With SOGGA, we obtain for PuRu2 [Fd-3m] a volume per atom of 16.6 Å³/atom. Measurements on it find a volume of 17.38 Å³/atom (diffraction).